First-principles data

According to PET-OMat-S (machine-learned potential), Co2PdB [Cmcm] (remark: without LO-TO splitting) has a highest zone-center phonon of 565 cm-1.
According to r2SCAN, MnFe2Pt2Pd5 [P4mm] has a magnetic moment of 1.2 μB/atom.
According to r2SCAN, InPd5La4 [P4/mmm] has a calculated band gap of 0.0 eV.
At the r2SCAN level, V5Ge3 [P63/mcm] (+1.5% biaxial strain in the (0001) plane) (remark: doubtful) shows a strain normal to the (0001) plane of -0.316 %.
At the MACE-MPA-0 (machine-learned potential) level, Cd2TlCsSb2 [P-3m1] shows a bulk modulus of 20 GPa.
At the SevenNet-0 (machine-learned potential) level, La4Au3Li [Pmm2] shows a volume of 28 Å³/atom.
According to BEEF-vdW, MnYCsCl6 [P-31m] (remark: doubtful: it includes the strain energy of another functional's geometry) has an energy relative to the P312 order of 75.89 meV/atom.
According to PBEsol, Al2Ni7 [P-3m1] has a density of 7.869 g/cm³, a mean distance to the nearest neighbour of 2.401 Å, a lattice constant a of 3.949 Å, a lattice constant c of 7.263 Å and a mean distance from the Ni site to its first shell of neighbours of 2.487 Å.
According to SOGGA, PtTiS4 [P2/m] has a hole mass (harmonic mean over directions) of 0.522 m_e.
At the PBEsol level, SrKCO3F [P-6m2] shows a lattice constant a of 5.238 Å, a lattice constant c of 4.695 Å, a density of 3.063 g/cm³ and a mean distance to the nearest neighbour of 1.829 Å. When it is measured, a = 5.26, c = 4.696 Å.
At the PET-OMAD-S+D3(BJ) (machine-learned potential) level, GeIBr2 [C2/m] (remark: without LO-TO splitting) shows a highest zone-center phonon of 310 cm-1.
At the PBEsol level, Fe7Mn [I4/mmm] (under +3.6% shear between [100] and [001]) shows a magnetic moment of 2.0 μB/atom.
According to TM, cobalt monoboride [Pnma] has a density of states within about 0.2 eV of the Fermi level of 0.216 states/eV per atom.
At the PET-OMAD-S (machine-learned potential) level, Zr3Rh2PdAlIn2 [Amm2] (+2% biaxial strain in the (001) plane) shows a volume of 18 Å³/atom.
At the EAM (force field) level, AgPt5 [P-62m] shows a volume of 15 Å³/atom.
At the LDA level, CeIrGe3 [I4mm] shows a magnetic moment of 0.1 μB/atom.
At the PBEsol level, ZnAg2SiSSe3 [Cm] (+2.4% biaxial strain in (001), no Poisson relaxation) shows a calculated smallest direct gap of 0.577 eV.
At the GFN1-xTB (tight binding) level, ZrSi5N8 [F-43m] shows a volume of 10 Å³/atom.
According to HSE06+D3(BJ), P4SO6 [P21/c] (at 2 GPa) has a lowest optical phonon at the zone centre (negative if imaginary) of 55.88 cm⁻¹.
According to r2SCAN+rVV10, W4SeTe7 [P3m1] has a density of 9.397 g/cm³, a mean distance to the nearest neighbour of 2.697 Å, a lattice constant a of 3.513 Å and a mean distance from the W site to its 6 nearest neighbours of 2.703 Å.
At the PBEsol level, Cu2Sr2O5 [Pbam] (-2.4% axial strain in the [100] direction) shows a volume of 12 Å³/atom.
According to PET-OMat-S (machine-learned potential), SnSi5 [P3m1] (remark: without LO-TO splitting) has a highest zone-center phonon of 478 cm-1.
According to LDA, K4ThSe4 [C2/m] has an electron effective mass of 0.41 m_e.
At the PET-OMat-S (machine-learned potential) level, Co3Ir3W2 [P-6m2] (under biaxial strain of +0.75% in the (11-20) plane) shows an energy relative to the unstrained cell of 2.696 meV/atom and a mean in-plane stress, positive in tension of 4.296 GPa.
According to r2SCAN, Ga3AsTe3 [R3m] (remark: doubtful: it relaxed to a cell whose proportions differ from the given one's by over 8%) has a volume of 32 Å³/atom.
At the PBEsol level, SnTi2 [P6_3/mmc] (+1.5% axial strain in the [11-20] direction) shows a volume of 18 Å³/atom. Experiment gives unstrained SnTi2 (P63/mmc) a volume of 17.81 Å³/atom (diffraction).
At the PBEsol level, Ag2NiPd9 [P4/mmm] (under biaxial strain of -2% in the (001) plane) shows a volume of 14 Å³/atom.
According to LDA, hydrogen chloride [Pnma] (pressure: 6 GPa) has a hole mass (harmonic mean over directions) of 0.861 m_e.
At the LDA level, AuBa2Se2Br [R-3m] shows a hole mass (harmonic mean over directions) of 1.907 m_e.
At the MACE-MPA-0 (machine-learned potential) level, AuBa2N [R-3m] shows a bulk modulus of 36 GPa.
According to LDA, MgZn2Cl6 [C2/m] (remark: doubtful: it includes the strain energy of another functional's geometry) has a formation energy of -1.7 eV/atom.
At the SevenNet-l3i5 (machine-learned potential) level, TiSc2O [P6_3/mmc] (+2% biaxial strain in (0001), no Poisson relaxation) shows an energy relative to the unstrained cell of 8.508 meV/atom and a mean in-plane stress, positive in tension of 4.111 GPa.